Computed values

Within r²SCAN+rVV10, RhTeBr (C2/m) is found to have an electron density-of-states effective mass of 1.55 mₑ, a lightest principal electron mass of 0.34 mₑ, a heaviest principal electron mass of 0.78 mₑ, an energy separation to the next conduction band at the CBM of 0.59 eV, a valence-band DOS effective mass of 2.15 mₑ and an effective hole mass m_h* along the direction of smallest mass of 0.67 mₑ.
Within r²SCAN, from the optical spectrum, CaIn2Sn (No. 123) (wavelength: 499, thickness: 10) is found to have an intraband plasma frequency of 7.77 eV.
Within r²SCAN+rVV10, CdSbS3 (P-1) is found to have a static relative permittivity of 33.
KSn2Sb2 (No. 166) was studied in linear response in PBEsol, where its electron-phonon coupling constant λ equals 0.90.
RbAgZnS2 (No. 14) was studied in r²SCAN+rVV10, where its calculated minimum direct band gap equals 1.70 eV. When RbAgZnS2 (alloy, I4/mmm) is measured, the band gap is 2.05 eV (UV-vis diffuse reflectance).
Within HSE06, RbB2F7 (No. 8) is found to have a calculated band-gap energy of 10.4 eV.
Within r2SCAN, CaLa5PtCu (No. 38) is found to have a formation energy from the elements of -0.3 eV/atom.
Within r2SCAN, BaSbClF6 (No. 160) is found to have a formation energy from the elements of -2.9 eV/atom.
Li2TiS3 (No. 12) was studied in r²SCAN+rVV10, where its formation energy from the elements equals -1.6 eV/atom.
Within r2SCAN, InZrS2 (No. 160) is found to have a formation energy from the elements of -1.3 eV/atom.
Rb2NaBiF6 (No. 225) was studied in HSE06, where its high-frequency dielectric constant ε_∞ equals 2.15, its frequency of the lowest-lying optical mode equals -66 cm^-1 and its frequency of the highest phonon mode equals 473 cm^-1.
Er2Pd6B (No. 225) was studied in PBEsol, Reuss's bound at 300 K, where its Reuss lower bound on the bulk modulus at T = 300 K from GGA-PBEsol equals 154.1 GPa.
TiTaRu2 (No. 166) was studied in r2SCAN, where its average volume per atom equals 15 A^3/atom.
Within r²SCAN+rVV10, Li7F (P-3m1) is found to have a current spin polarization (I_maj − I_min)/(I_maj + I_min) of 0.0 %, a square root of the Fermi-surface average of v_F² of 7.73 10⁵ m/s, a minimum plasma frequency over all directions of 0.24 eV, a ρ_0λ of 13.2 10⁻¹⁶ Ω m², a ρλ along the best axis of 8.8 10⁻¹⁶ Ω m² and a largest principal plasma frequency of 6.63 eV.
Within r²SCAN, of the electrons alone, at long wavelengths, ordered Ba0.5Sr0.5ThN2 (No. 187) is found to have a birefringence Δn of 0.072 and a refractive index (RI) of 2.722.
Within PBEsol, Ti4Pt3 (No. 123) is found to have a magnetic moment of 0.0 μB/atom.
CdI2-type germanium disulfide was studied in HSE06, where its calculated band-gap energy equals 1.5 eV. In the lab, GeS2 (amorphous) shows an optical gap of 3.2 eV (298 K, approximate).
MgZrN2 (No. 141) was studied in r2SCAN, where its large-polaron mass m_pol (holes) equals 0.827 mₑ, its electron Fröhlich coupling constant α equals 0.80, its binding energy of the large electron polaron equals 65.1 meV, its Fröhlich α_h equals 1.13, its E_b of the large hole polaron equals 93.3 meV and its average energy of the polar LO modes equals 81 meV.
Within r2SCAN, Tl3SI (No. 99) is found to have a formation energy from the elements of -0.4 eV/atom.
Within r²SCAN, of the electrons alone, LiBeP (No. 129) is found to have a refractive index (RI) of 2.736 and a birefringence Δn of 0.301.
Within r²SCAN+rVV10, Hg2TeO3 (mercury(I) tellurite) (No. 28) is found to have a calculated band-gap energy of 2.2 eV.
ThIrSi (No. 109) was studied in r2SCAN, where its average volume per atom equals 21 A^3/atom.
Within HSE06, In2O2(CO3) (Cm) is found to have a calculated minimum direct band gap of 4.08 eV, a mass per unit volume of 5.40 g/cm^3 and an energy relative to competing phases of 38 meV atom⁻¹.
Within HSE06+D3, Na2(NH2)Br (No. 35) is found to have an average volume per atom of 15 A^3/atom.
LaF3 (lanthanum fluoride) (No. 194) was studied in G0W0@r²SCAN, where its calculated smallest vertical QP gap minus fundamental QP gap (G₀W₀ without e–h interaction) equals 0.17 eV.
KCa3N (No. 194) was studied in r²SCAN+rVV10, where its average volume per atom equals 37 A^3/atom.
D024 TiPt3 (No. 194) was studied in r2SCAN, where its magnetic moment equals 0.0 μB/atom.
Within r²SCAN+D4, 3R-zirconium dichloride is found to have a magnetic moment of 0.0 μB/atom.
Within r2SCAN, Tl4SnO4 (No. 88) is found to have a mass per unit volume of 7.33 g/cm^3 and a cohesive energy of 3.50 eV/atom.
alpha-titanium nitride iodide (No. 59) was studied in r2SCAN, where its quasi-static Q_LSPR (−ε_1/ε_2) at 633 nm equals 0.00, its R(633 nm) equals 34 % and its luminous transmittance in daylight (10 nm film) equals 44 %.
Within r²SCAN+U, LiMn2FeO6 (No. 146) is found to have a mass per unit volume of 4.83 g/cm^3 and an energy relative to competing phases of 66 meV atom⁻¹.
Within r²SCAN+rVV10, TaS3 (P21/m) is found to have an average volume per atom of 19 A^3/atom. Experiment gives TaS3 (C2/m) a volume of 19.46 Å³/atom (293 K, diffraction).